DFT results

Calculations on Ni2In-type InCu2 (pressurized to 5 GPa) with LDA yield an electronic DOS in a window of about ±0.2 eV centered on the Fermi energy of 0.187 states/eV per atom. With RPBE, we obtain for Zr2Ag (I4/mmm, tetragonal) an electronic DOS in a window of about ±0.2 eV centered on the Fermi energy of 0.637 states/eV per atom and a mean carrier speed at the Fermi energy of 4.018 10⁵ m/s. Calculations on Cd2SeTe (P-4m2, tetragonal) with PBEsol yield a total energy with respect to the Pmc21 structure of 0.98 meV per atom. Calculations on MgMo4Al (C2/m) (+2.4% biaxial strain in the (001) plane) with PBEsol yield a V/N of 16 Å³ per atom. In experiments on unstrained TiO2 (P42/mnm), the volume is 10.41 Å³/atom (diffraction). With Buckingham (force field), we obtain for TiO2(B) (+0.75% [010] uniaxial strain) a V/N of 12 Å³ per atom. With r2SCAN, we obtain for zincblende SiGe (F-43m, cubic) a polycrystalline shear modulus in the Voigt-Reuss-Hill approximation of 63.18 GPa, a VRH-averaged elastic modulus E of 152.3 GPa, a total energy with respect to the Pm structure of -9.13 meV per atom, a polycrystalline Poisson's ratio ν (Hill average) of 0.205 and a Vickers hardness (empirical model) of 9.540 GPa. With PBEsol, we obtain for HfZr3Se8 (Cmmm) a V/N of 22 Å³ per atom. Experimentally, Mo2N (phase not stated) has a band gap of 0 eV (a metal, no gap). Calculations on Mo2N (R-3m, rhombohedral) with WC yield a calculated band-gap energy of 0.0 eV. Calculations on Pt2NI (P-4m2) with revPBE yield a calculated band-gap energy of 0.0 eV. With PBE+U, we obtain for Ni2NaSbO4 (P4/nmm, tetragonal) a cell length a of 7.226 angstrom and a c-axis lattice parameter of 4.668 angstrom. With r2SCAN, we obtain for CrVO3 (R3c) (+1% biaxial strain in the (0001) plane) an electronic DOS in a window of about ±0.2 eV centered on the Fermi energy of 0.355 states/eV per atom, a spin polarization P close to the Fermi level of -100 % and a maximum atom-resolved spin moment of 2.222 μ_B. In the lab, unstrained BaTiO3 (P4mm) shows a smallest direct gap of 3.05 eV (298 K, optical absorption). With PBE, we obtain for BaTiO3 (Amm2) (+1.5% uniaxial strain along [001]) a calculated Eg (direct) of 2.696 eV. Calculations on θ-TaN (P-6m2, hexagonal) with rev-vdW-DF2 yield an electronic DOS in a window of about ±0.2 eV centered on the Fermi energy of 0.030 states/eV per atom. Calculations on wurtzite GeC (P63mc) with PBE0 yield a calculated Eg (direct) of 4.522 eV. With PBEsol, we obtain for HgCs2Se (P4/mmm, tetragonal) (P4/mmm atomic arrangement with 67% mixed pairs) a V/N of 38 Å³ per atom. Calculations on AlGa2As3 (P3m1, trigonal) (+1.6% (0001) biaxial strain) with PBEsol yield a strain energy of 5.528 meV per atom and an average of the two in-plane principal stresses (tension taken as positive) of 2.396 GPa. With PET-OMat-S (machine-learned potential), we obtain for GaAlSc2Mg2O8 (Pm, monoclinic) (uniaxial ε_[100] = +1.6%, ε⊥ = 0) a strain energy of 2.259 meV per atom and a uniaxial stress (tension positive) of 3.935 GPa. Calculations on GeSi3O8 (C2/m, monoclinic) with r2SCAN (remark: doubtful: it includes the strain energy of another functional's geometry) yield a ΔEf of -2.6 eV per atom. Measurements on unstrained Se (P3221) find a smallest direct gap of 1.95 eV (at an unstated temperature). With HSE06@PBE, we obtain for trigonal Se (P3_221, trigonal) (+1.5% [11-20] uniaxial strain) a calculated Eg (direct) of 1.121 eV. Calculations on half-Heusler LiMgBi (F-43m) with PET-OMat-S (machine-learned potential) yield a polycrystalline shear modulus in the Voigt-Reuss-Hill approximation of 16.85 GPa, a VRH-averaged elastic modulus E of 42.60 GPa, a stiffness matrix element C11 of 48.39 GPa, a stiffness matrix element C12 of 20.99 GPa, a stiffness matrix element C44 of 19.35 GPa and a polycrystalline Poisson's ratio ν (Hill average) of 0.264. Calculations on PbCdSeTe (P3m1, trigonal) with PBE yield a lowest optical phonon frequency at Γ (imaginary shown as negative) of 22.31 1/cm. Calculations on MgGeN2 (P3m1, trigonal) with PBEsol yield a stiffness matrix element C33 of 281.1 GPa, a stiffness matrix element C44 of 55.06 GPa, a polycrystalline Poisson's ratio ν (Hill average) of 0.280, a longitudinal wave speed cL in a polycrystal of 7.363 km s⁻¹, an isotropic aggregate VS of 4.071 km s⁻¹ and an elastic-constant Debye temperature TD of 590.3 K. Calculations on NiCoGeSi (Pmm2, orthorhombic) (uniaxial ε_[100] = -2.25%, ε⊥ = 0) with PBEsol yield an average nearest-neighbour interatomic distance of 2.338 angstrom, a shortest bond length from Ge to its first coordination sphere of 2.370 angstrom and a longest Ge bond length in the first coordination shell of 2.864 angstrom. Calculations on NbC (F-43m, cubic) (+0.75% [111] uniaxial strain) with r2SCAN yield an electronic DOS in a window of about ±0.2 eV centered on the Fermi energy of 0.446 states/eV per atom, a mean carrier speed at the Fermi energy of 5.806 10⁵ m/s, a strain energy of 0.521 meV per atom and a uniaxial stress (tension positive) of 1.635 GPa. Calculations on GeC3O8 (C2) (+3% biaxial strain in the (001) plane) with r2SCAN yield a CBM effective mass of 0.87 m0. With optB86b-vdW, we obtain for MgCo (P-6m2, hexagonal) a magnetization M of 0.6 μB per atom. With LDA, we obtain for RuTiBa2O6 (P4/mmm, tetragonal) (using the Sr2TiRuO6 cell parameters) an electronic DOS in a window of about ±0.2 eV centered on the Fermi energy of 0.356 states/eV per atom. Calculations on TlCo2S2 (I4/mmm, tetragonal) with rev-vdW-DF2 yield a ΔEf of -0.4 eV per atom. Calculations on a sheet of HfZrS4 (+6% biaxial strain in its plane) with PBE0@PBE yield a calculated Eg (direct) of 3.546 eV. Calculations on ScAuSe2 (I4_1/amd, tetragonal) with PBE yield a V/N of 23 Å³ per atom. Calculations on vacancy-ordered double perovskite SnRb2Br6 (Fm-3m, cubic) ((110)-plane biaxial strain: +1%, cell clamped out of plane) with PBE yield a strain energy of 0.360 meV per atom and an average of the two in-plane principal stresses (tension taken as positive) of 0.204 GPa. In the lab, Pt (Fm-3m) shows a volume of 15.08 Å³/atom (diffraction). With r2SCAN, we obtain for Pt a V/N of 15 Å³ per atom.